DFT results

Formula	Symmetry	System	Method	Remark	Result	experimental value
V₂PtSi₂	P4/mbm	-	DFT-PBEsol	-	calculated E_gap 0.00 eV	-
ZrCu2Ga	Fm-3m	-2.25% uniaxial strain along [111]	DFT-HSE06	-	calculated E_gap 0.00 eV	-
HfIn5	Cmmm	-	DFT-HSE06	-	calculated E_gap 0.00 eV	-
GaAlY₄N₆	C2/m	-	DFT-HSE06	-	calculated E_gap 1.91 eV	-
Co₂BaF₆	P3̄1m	uniaxial strain ∥ [112̄0]: +0.8%	AM05+U	-	maximum spin magnetic moment on a single atom 2.802 μ_B	-
SnNiF₆	R3̄	at 10 GPa	DFT-r2SCAN	-	net spin moment 0.25 Bohr magnetons per atom	-
AlIn₂Y₂N₅	R3̄m	-	DFT (LDA)	-	average electron effective mass 0.38 m_0	-
GaPd₄	Cmmm	-	DFT-PBEsol	without LO-TO splitting	ω_max(Γ) 247 cm-1	-
RbLiSe	P-6m2	-	PET-OMat-S+D3(BJ) (machine-learned potential)	-	GH 15.77 GPa; Young's modulus (Voigt–Reuss–Hill average) 38.78 GPa; elastic tensor component C11 51.49 GPa; elastic tensor component C12 17.28 GPa; elastic tensor component C13 9.53 GPa; elastic tensor component C33 41.94 GPa	-
VFe3	Pm-3m	+1% uniaxial strain along [111]	PBEsol+DMFT	-	highest long-lived on-site d-electron moment in the paramagnetic (PM) phase 0.935 μ_B; largest instantaneous d-shell moment m_inst 2.027 μ_B; mass enhancement m*/m 2.310	-
ZnHg₃SnS₅	R3m	-	MACE-MPA-0 (machine-learned potential)	-	atomic volume 26.8 Å3/atom	-
CuAu-ordered GaCuSe₂	-	-	DFT-PBEsol	-	bulk elastic modulus 70 GPa	GaCuSe2 (chalcopyrite, I-42d): bulk modulus 71 GPa
KRb2BiF6	R3	-	DFT-HSE06	doubtful: it includes the strain energy of another functional's geometry	ΔE_mix vs. R3 Rb₃BiF₆ and R3 K₃BiF₆ 0.525 meV atom⁻¹	-
WNbTa₂C₃	R3m	-	DFT-r2SCAN	-	room-temperature resistivity 43.3 uOhm cm	-
IrLiRb₂Br₆	P3̄m1	-	DFT-r2SCAN	doubtful	harmonic mean of the directional hole effective masses 2.163 m_0	-
SnNa₂TeO₆	R3̄	-	DFT-r2SCAN	without LO-TO splitting	ω_max(Γ) 821 cm-1	-
AlInN₂	R3̄m	(0001) in-plane biaxial strain of +3.6%	DFT-PBEsol	-	minimum optical phonon frequency ω_min at the Γ point (imaginary modes negative) 170.4 cm-1	-
Sn₄MgSe₅	R3̄m	-	DFT-PBEsol	-	E_form -0.58 eV/atom	-
Ta3NbCr2	P4/mmm	on the lattice of Ta3NbMo2	DFT-r2SCAN	without LO-TO splitting	ω_max(Γ) 247 cm-1	-
Li₃H₃ICl₂Br₃	Cm	-	DFT-r2SCAN	-	nearest-neighbor distance averaged over Cl atoms 1.306 Å; nearest-neighbor distance averaged over I atoms 1.656 Å	-
FePdOTe	P4/nmm	-	DFT-HSE06	doubtful: it relaxed to a cell whose proportions differ from the given one's by over 8%	calculated E_gap 0.00 eV	-
Sn₂Si	Imma	-	LAK	-	electronic density of states near the Fermi level (within about 0.2 eV) 0.055 states/eV per atom	-
BiSrLi	P6₃/mmc	-	mBJ	-	calculated E_gap 1.07 eV	-
InGa5Al2O12	P1	-	DFT-HSE06	-	highest zone-center phonon frequency of the computed cell 763.5 cm-1; ΔE_mix vs. R3̄ In₃AlO₆ and R3̄ Ga₃AlO₆ 14.74 meV atom⁻¹	-
β-MgCl₂	-	-	mTASK	-	calculated smallest direct gap 9.834 eV	MgCl2 (R-3m): band gap 7.5 eV (estimated from Cl K X-ray emission and absorption spectra)
Ag₃SO₄F	P4̄3m	uniaxial [110] strain of -3%, laterally clamped	TM	-	E(ε) − E(0) 4.542 meV atom⁻¹; longitudinal stress in uniaxial tension (+) or compression (−) -3.110 GPa	-
half-Heusler PdTiGe	-	(110) in-plane biaxial strain of +0.75%	DFT-r2SCAN	-	E(ε) − E(0) 1.391 meV atom⁻¹; mean biaxial stress (tension positive) 1.821 GPa	-
Hf8Rh2AgAu	I4/mmm	-1% biaxial strain in the (110) plane	DFT-HSE06	-	electronic density of states near the Fermi level (within about 0.4 eV) 0.444 states/eV per atom; E(ε) − E(0) 2.962 meV atom⁻¹; mean biaxial stress (tension positive) -2.287 GPa	-
Cd₃Se₂Te	I4̄m2	-	vdW-DF-C09	-	E_form -0.44 eV/atom	-
ScBi2S4Br	C2/m	-	DFT-HSE06	-	minimum optical phonon frequency ω_min at the Γ point (imaginary modes negative) 41.58 cm-1	-
Cd2Be2S3Se	R3m	-	DFT-r2SCAN	-	atomic volume 20.4 Å3/atom	-
PbSn₃Hg₄S₄	P3m1	-	DFT-r2SCAN	doubtful: it relaxed to a cell whose proportions differ from the given one's by over 8%	average electron effective mass 0.25 m_0	-